DFT results

Mg4In3 (space group Immm), (110) surface by r2SCAN → work function φ 3.8 eV
berlinite-type GaPO4 by BSE on r²SCAN → linear dichroism in O K-edge XAS 0.90 Mb, E_CBM − E_peak for the first O K-edge XANES peak (BSE) 1.8 eV
Cu2SnTe3 (copper tin telluride) (space group Imm2) by r²SCAN+rVV10 → volumetric mass density 6.16 g/cc, energy above the convex hull of competing phases 18 meV atom⁻¹, cohesive energy (E_coh) 3.36 eV per atom, density of states at the Fermi level 0.07 per eV per atom [experiment: Cu2SnTe3 (phase not stated): density 6.31 g/cm³ (X-ray)]
Li2SrAl2Ge2 (lithium strontium aluminum germanide) (space group R-3m), (10-14) face by r2SCAN → work function φ 3.2 eV
beta1-Ni3Si by r²SCAN+rVV10 → width of the spectral range with hyperbolic behavior 0.00 eV, chroma 5, lightness L* 86, a* -2, b* 5, smallest principal value of ħω_p 2.00 eV
NaCl-type ErAs by r²SCAN, for the best-conducting or the mean polarisation (remark: above a zero of ε1 at 0.54 eV that is too damped to count) → energy of the first plasmon for the polarisation of highest conductivity or averaged over polarisations 11.52 eV
MoO3 (space group Pbcn) by PBEsol → volume 14 Å3/atom [experiment: MoO3 (Pnma): volume 12.69 Å³/atom (diffraction)]
Mg2Pd3In3 intermetallic (space group P63/mcm) by r2SCAN → middle principal plasma frequency normalised by the highest 0.96, fraction of incident solar radiation absorbed by a flat surface 31 %, daylight transmittance at a film thickness of 10 nm 20 %, −ε′/ε″ (633 nm) 0.72, reflectance R at λ = 633 nm 73 %, polarization contrast in reflectance at 633 nm 5 points
OsGe2 (osmium germanide) (space group C2/m) by r2SCAN → shear modulus 119 GPa, elastic modulus (E) 293 GPa
Y2GeO5 (space group C2/c) by HSE06 → magnetization M 0.0 μB/atom
Ca3Rh2Bi3 (space group P4/mmm) by r²SCAN+rVV10 → volumetric mass density 7.49 g/cc, energy above the convex hull of competing phases 32 meV atom⁻¹, cohesive energy (E_coh) 3.96 eV per atom, density of states at the Fermi level 0.48 per eV per atom
In5As3Se3 (space group Cm) by HSE06 → calculated Eg^dir 1.12 eV
Ti6ON2(001) surface (space group Pnnm) by r2SCAN → surface energy σ 2.6 J/m²
Ta2O5 (space group C2), (11-2) surface by r2SCAN (remark: perhaps lowered by a distortion) → surface energy σ 0.3 J/m²
SrPtSn3 intermetallic (space group I4mm), wavelength: 827, thickness: 10 by r²SCAN, from the optical spectrum → conduction-electron plasma energy 4.24 eV
TlPb4Se5 (thallium lead selenide) (space group I4/m) by r2SCAN → magnetization M 0.0 μB/atom
stannite-type CuZn2InS4 by BSE on r²SCAN → linear dichroism in S K-edge XAS 0.04 Mb, E_CBM − E_peak for the first S K-edge XANES peak (BSE) -2.1 eV
ZnAlSbTe (space group R3m) by Boltzmann equation in the hybrid HSE06 → coherence fraction κC/κL at room temperature (HSE06, BTE) 0.26 %, ratio of largest to smallest principal lattice thermal conductivity at room temperature from the phonon Boltzmann equation at the HSE06 level 1.13, HSE06 Boltzmann-transport lattice thermal conductivity κl along the poorest-conducting direction at room temperature 14.23 W/m-K, mode-averaged phonon linewidth normalized by frequency at room temperature with the HSE06 hybrid functional 0.6 %, HSE06-BTE ⟨κl⟩ at room temperature 15.44 W/m-K
CoMn2O4 (space group I41/amd) by HSE06 → calculated Eg^dir 2.88 eV, volumetric mass density 5.10 g/cc, energy above the convex hull of competing phases -40 meV atom⁻¹
Co3Ir intermetallic (space group Pm-3m) by r²SCAN+DMFT at 600 K with a fixed double counting (remark: with mostly assumed scattering) → DMFT power factor in the paramagnetic state at 600 K 0.0 μW/(cm K²), κe(600 K) from paramagnetic DMFT 75.2 W/m-K
FeSi2 (iron silicide) (space group Cmce), temperature: 600, carriers: holes, doping: 19 by r2SCAN → longitudinal elastic modulus (AMSET input) 394 GPa
MgVO3 (magnesium vanadium oxide) (space group Cmcm) by harmonic phonons (r²SCAN+U, with PBEsol+U's Born charges) → softest zone-centre optic mode frequency (r²SCAN+U, negative when imaginary) 93 1/cm, highest Γ-point phonon frequency without LO-TO splitting (r2SCAN+U) 993 1/cm, min ωph(q) over cell-doubling q (r2SCAN+U, < 0 if imaginary) 57 1/cm, frequency of the most unstable phonon mode from r²SCAN+U (negative, or 0 if all modes are stable) 0 1/cm, phonon ω_max (r2SCAN+U) 1071 1/cm, average phonon frequency (r2SCAN+U) 415 1/cm
Nb2CuSi2 (niobium copper silicide) (space group Immm) by r2SCAN → B0 198 GPa
TlIn4 intermetallic (space group I4/m) by r²SCAN+rVV10 → volumetric mass density 8.36 g/cc, energy above the convex hull of competing phases 22 meV atom⁻¹, cohesive energy (E_coh) 2.57 eV per atom, density of states at the Fermi level 0.42 per eV per atom